La2Fe2O3S2 (I4/mmm), no spin
functional: PBEsol
length of lattice vector a: 3.883 angstrom
lattice parameter c: 16.85 angstrom
volumetric mass density: 6.557 g/cm³
mean distance to the closest neighbouring atom: 2.215 angstrom
experiment: La2Fe2O3S2 (I4/mmm): a = 4.042, c = 17.929 Å (powder XRD)